crystal; symmetry; functional; result; experimental value
MnCl3; Fddd; DFT (PBE); magnetic moment per atom 0.00 μB/atom; -
CsAgMgI4; I222; r2SCAN+rVV10; "density ρ 4.27 g/cm3; cohesive energy per atom 2.76 eV atom⁻¹"; -
AlBr3; P2_1/c, no. 14; r2SCAN+D4; volume per atom 33.2 Å^3/atom; volume = 34.16 Å³/atom (293 K, diffraction)
vysotskite (PdS); P4_2/m, no. 84; DFT (r2SCAN); volume per atom 17.4 Å^3/atom; volume = 17.08 Å³/atom (diffraction)
KLuMn2Te4; Cm, no. 8; DFT (r2SCAN); calculated minimum direct band gap 1.58 eV; -
LiFe5O8; R3m; hybrid DFT (HSE06); volume per atom 10.4 Å^3/atom; LiFe5O8 (P4332): volume = 10.28 Å³/atom (diffraction)
HfCu2P2; P-3m1, no. 164; hybrid DFT (HSE06); calculated energy band gap 0.00 eV; -
SrIr2SnAs; P4/nmm, no. 129; DFT (r2SCAN); magnetic moment per atom 0.00 μB/atom; -